First-principles data

1. GaIn5Sb6 in C222: PET-MAD-S 1.6 (machine-learned potential) K0 44 GPa
2. Pd2PtFe in P3m1, ↑↑↓↓ spin order: PBEsol total magnetic moment per atom 0.00 μB per atom
3. Y5Se4S in I4/mmm, keeping the La5Se4S lattice: HSE06 calculated band gap 0.00 eV
4. PbGe9 in I-4m2, (100)-plane biaxial strain: +0.5%: optPBE-vdW electronic DOS in a window of about ±0.2 eV centered on the Fermi energy 0.087 states/eV per atom
5. Mn7Ga2O6 in C2/m: optPBE-vdW total magnetic moment per atom 1.66 μB per atom
6. Fe2PbCl6 in P-31m: revTPSS electronic DOS in a window of about ±0.2 eV centered on the Fermi energy 1.041 states/eV per atom, spin polarization around the Fermi energy -100 %, maximum local spin moment 3.523 μ_B
7. Pb2PdLa in Cmcm: HSE06 volume 27.1 A^3/atom
8. C4H10N4O2 in P-1, at 1 GPa: HSE06+D3 lattice parameter along the a axis 4.989 Å, crystallographic density Dx 1.558 g/cm³, mean nearest-neighbour (NN) spacing 1.086 Å, minimum distance from N to its nearest neighbors 1.007 Å, longest N bond length in the first coordination shell 1.020 Å, volumetric change -6.218 %; vs measured: C4H10N4O2 (P-1): a = 5.112, b = 7.944, c = 9.247 Å (295 K, X-ray diffraction, on the paper's own axes)